Q: What does PET-OMat-S (machine-learned potential) give for orthorhombic Ge3Si5 [Pmm2, No. 25] (+3% isotropic strain within the (001) plane)?
A: The E(ε) − E(0) is 16.31 meV per atom and the average of the two in-plane principal stresses (tension taken as positive) is 3.871 GPa.

Q: What does r2SCAN+rVV10 give for MgCr2Se4 [Fd-3m] (at 5 GPa)?
A: The volume per atom is 20.5 Å3/atom.

Q: What does PBE0 give for tetragonal AlInCu2Te4 [I-4, No. 82]?
A: The theoretical min. direct gap is 2.050 eV.

Q: What does r2SCAN give for Hf2ZrO6 [I4/mmm]?
A: The electron band mass is 1.05 m0.

Q: What does PBEsol give for rhombohedral Zn2SeTe [R3m, No. 160] ([0001] axis strained uniaxially by -2%)?
A: The volume per atom is 24.9 Å3/atom.

Task: estimate the MACE-MPA-0 (machine-learned potential) result for BeSO4 [I-4] (-2% uniaxial strain along [110]).
Answer: E(ε) − E(0) 0.764 meV per atom and longitudinal stress in uniaxial tension (+) or compression (−) -0.953 GPa

Q: What does PBE give for Y10Ge3Si3 [P-62m] (-2.25% uniaxial strain along [0001])?
A: The volume per atom is 24.5 Å3/atom.

Q: What does r2SCAN give for Th2BiN2 [I4/mmm]?
A: The average DOS within approximately ±0.2 eV of the Fermi level is 0.160 states/eV per atom.

Q: What does PBE give for orthorhombic tridymite (SiO2) [C2221] (+3% uniaxial strain along [010])?
A: The volume per atom is 15.8 Å3/atom.
In experiments on unstrained SiO2 (C2221), the volume is 15.08 Å³/atom (diffraction).

Task: estimate the RPBE result for cubic perovskite rubidium manganese fluoride (at the lattice parameters of RbVF3).
Answer: magnetization M 0.00 μ_B/atom

Task: estimate the PBE+D3(BJ) result for trigonal MoWS4 [P-3m1, No. 164].
Answer: theoretical min. direct gap 1.527 eV
When Mo0.5W0.5S2 (alloy, P63/mmc) is measured, the smallest direct gap is 1.86 eV (300 K, A exciton transition energy, exciton binding not added).

Task: estimate the PBE result for trigonal ZnHg2S2Se [P3m1, No. 156] (at the lattice parameters of Cd2ZnS2Se) (remark: doubtful).
Answer: elastic tensor component C44 16.11 GPa, ν_VRH 0.369, vL (polycrystal) 3.425 km s⁻¹, aggregate shear-wave velocity VS 1.561 km s⁻¹ and θD from the mean sound velocity 178.6 K

Task: estimate the MACE-MPA-0 (machine-learned potential) result for WNb2CN2 [P-6m2].
Answer: formation enthalpy -0.53 eV per atom

Q: What does AM05 give for BaSrTi2O6 [P4mm]?
A: The theoretical min. direct gap is 2.218 eV.
As measured, BaSrTi2O6 (alloy, Pm-3m) has a smallest direct gap of 3.96 eV (film, optical transmittance).

Task: estimate the MACE-MPA-0 (machine-learned potential) result for monoclinic NiCoFe2B4 [Pm, No. 6] (-0.5% isotropic strain within the (100) plane).
Answer: volume per atom 7.8 Å3/atom

Q: What does PBEsol give for monoclinic Al4NbTa [P2, No. 3]?
A: The formation enthalpy is -0.17 eV per atom.

Task: estimate the LDA result for a 2D sheet of ZnGeBr6.
Answer: E_vac − E_VBM 6.96 eV

Q: What does PBEsol give for cubic Fe4TiY [F-43m, No. 216] (remark: doubtful)?
A: The formation enthalpy is -0.17 eV per atom.

Q: What does PBEsol give for rhombohedral VNbTaZrC4 [R3m, No. 160] (+2% isotropic strain within the (0001) plane)?
A: The volume per atom is 11.1 Å3/atom.

Q: What does PET-OMat-S+D3(BJ) (machine-learned potential) give for trigonal MoWS2Te2 [P3m1, No. 156] (+4.5% isotropic strain within the (0001) plane)?
A: The lowest zone-centre optic mode frequency (negative when imaginary) is 25.42 cm^-1.

Q: What does SevenNet-l3i5 (machine-learned potential) give for rhombohedral Ti2CSi [R-3m, No. 166] (+1.6% isotropic strain within the (0001) plane)?
A: The volume per atom is 13.2 Å3/atom.

Task: estimate the PBEsol result for cubic strontium disilicide (+1.5% isotropic strain within the (001) plane).
Answer: density 3.437 g cm⁻³, mean nearest-neighbor separation 2.662 Å, shortest Si–neighbor distance in the first coordination shell 2.388 Å, largest Si–ligand distance in the first coordination shell 2.393 Å and strain component in the direction normal to (001) -1.673 %
Experiment gives unstrained SrSi2 (cubic, P4332) a density of 3.35 g/cm³.

Task: estimate the PBE result for tetragonal Pb2F2ClBr [P4mm, No. 99] ([100] axis strained uniaxially by -1.5%).
Answer: E(ε) − E(0) 0.698 meV per atom and longitudinal stress in uniaxial tension (+) or compression (−) -0.671 GPa

Task: estimate the PBE+D3(BJ) result for W2Mo2S7Se [Cm] (+0.5% uniaxial strain along [001]).
Answer: volume per atom 17.7 Å3/atom